DFT results

BN in F-43m
functional: HSE06
unit-cell parameter a: 3.596 angstrom
density: 3.544 g/cm3
average nearest-neighbour interatomic distance: 1.557 angstrom
mean N–neighbor distance (4 nearest neighbors): 1.557 angstrom
observed: a = 3.615 Å (zinc blende, high-pressure form), density 3.45 g/cm³ (zincblende, 298 K)

Ag2CdVTe4 in I-42m, tetragonal, [001] axis strained uniaxially by -1.5%
functional: r²SCAN
unit-cell parameter a: 6.381 angstrom
lattice parameter c: 12.50 angstrom
density: 5.806 g/cm3
average nearest-neighbour interatomic distance: 2.667 angstrom
shortest V nearest-neighbour distance: 2.586 angstrom
maximum first-shell bond length around vanadium: 2.586 angstrom

ordered ScNbSn0.75Ge0.25 in I4mm, tetragonal
functional: r²SCAN
unit-cell parameter a: 5.726 angstrom
lattice parameter c: 15.35 angstrom
density: 6.468 g/cm3
average nearest-neighbour interatomic distance: 2.869 angstrom

TaWV2S8 in Pmm2, +1.6% biaxial strain in the (010) plane
functional: r²SCAN+D3(BJ)
unit-cell parameter a: 3.267 angstrom
unit cell dimension b: 12.08 angstrom
lattice parameter c: 5.664 angstrom
density: 5.370 g/cm3
average nearest-neighbour interatomic distance: 2.399 angstrom
shortest V nearest-neighbour distance: 2.373 angstrom

HfIr2Ga in I4/mmm, tetragonal, (001)-plane biaxial strain: -0.8%
functional: r²SCAN
unit-cell parameter a: 4.155 angstrom
lattice parameter c: 7.162 angstrom
density: 16.99 g/cm3
average nearest-neighbour interatomic distance: 2.743 angstrom
shortest Hf nearest-neighbour distance: 2.743 angstrom
maximum first-shell bond length around hafnium: 2.938 angstrom

Pb3Sn2HgTe6 in C2/m, monoclinic
functional: PBEsol
unit-cell parameter a: 19.59 angstrom
unit cell dimension b: 4.471 angstrom
lattice parameter c: 8.865 angstrom
density: 8.019 g/cm3
average nearest-neighbour interatomic distance: 3.118 angstrom
conventional-cell β: 103.2 °

zincblende GaN in F-43m, cubic
functional: r²SCAN
unit-cell parameter a: 4.498 angstrom
density: 6.112 g/cm3
average nearest-neighbour interatomic distance: 1.948 angstrom
mean Ga–neighbor distance (4 nearest neighbors): 1.948 angstrom
observed: a = 4.52 Å (β), density 6.095 g/cm³ (zincblende)

tetragonal PbTiO3 in P4mm, tetragonal, (110)-plane biaxial strain: +1.5%
functional: r²SCAN
unit-cell parameter a: 3.884 angstrom
density: 7.548 g/cm3
average nearest-neighbour interatomic distance: 1.995 angstrom
shortest Pb nearest-neighbour distance: 2.493 angstrom
maximum first-shell bond length around lead: 2.857 angstrom
out-of-plane strain ε_⊥ for the (110) orientation: -0.714 %
observed: unstrained PbTiO3 (P4mm): density 7.78 g/cm³ (ceramic); unstrained PbTiO3 (tetragonal perovskite, P4mm): a = 3.904, c = 4.152 Å (300 K)

NiSi2P3 in Imm2, +2% uniaxial strain along [100]
functional: r²SCAN
unit-cell parameter a: 3.578 angstrom
unit cell dimension b: 11.07 angstrom
lattice parameter c: 5.242 angstrom
density: 3.323 g/cm3
average nearest-neighbour interatomic distance: 2.210 angstrom
shortest P nearest-neighbour distance: 2.180 angstrom
observed: NiSi2P3 (Imm2): a = 3.505, b = 11.071, c = 5.307 Å (X-ray diffraction, on the paper's own axes)

SnSi5 in Imm2, orthorhombic, [001] axis strained uniaxially by -1.5%
functional: PBEsol
unit-cell parameter a: 3.978 angstrom
unit cell dimension b: 11.93 angstrom
lattice parameter c: 5.535 angstrom
density: 3.275 g/cm3
average nearest-neighbour interatomic distance: 2.377 angstrom
shortest Sn nearest-neighbour distance: 2.541 angstrom

Sn3Pb5 in P-43m, cubic
functional: r²SCAN
unit-cell parameter a: 6.811 angstrom
density: 7.316 g/cm3
average nearest-neighbour interatomic distance: 2.943 angstrom

CaAu in Cmcm
functional: r²SCAN
unit-cell parameter a: 4.036 angstrom
unit cell dimension b: 11.04 angstrom
lattice parameter c: 4.535 angstrom
density: 7.794 g/cm3
average nearest-neighbour interatomic distance: 2.982 angstrom

C2INO in P-1, triclinic, pressure: 2 GPa
functional: HSE06+D3
unit-cell parameter a: 3.984 angstrom
unit cell dimension b: 6.939 angstrom
lattice parameter c: 7.435 angstrom
density: 3.227 g/cm3
average nearest-neighbour interatomic distance: 1.358 angstrom
shortest C nearest-neighbour distance: 1.153 angstrom

Y3AgZn2 in P4/mmm, tetragonal
functional: r²SCAN
unit-cell parameter a: 3.579 angstrom
lattice parameter c: 10.77 angstrom
density: 6.082 g/cm3
average nearest-neighbour interatomic distance: 3.092 angstrom
mean Ag–neighbor distance (8 nearest neighbors): 3.139 angstrom

ordered Mg0.75Zn0.25O in C2/m, monoclinic
functional: r²SCAN
unit-cell parameter a: 9.883 angstrom
unit cell dimension b: 2.983 angstrom
lattice parameter c: 5.162 angstrom
density: 4.483 g/cm3
average nearest-neighbour interatomic distance: 2.099 angstrom
conventional-cell β: 100.1 °

Cs2InBiI6 in R-3, rhombohedral
functional: r²SCAN
unit-cell parameter a: 8.985 angstrom
lattice parameter c: 21.20 angstrom
density: 4.540 g/cm3
average nearest-neighbour interatomic distance: 3.289 angstrom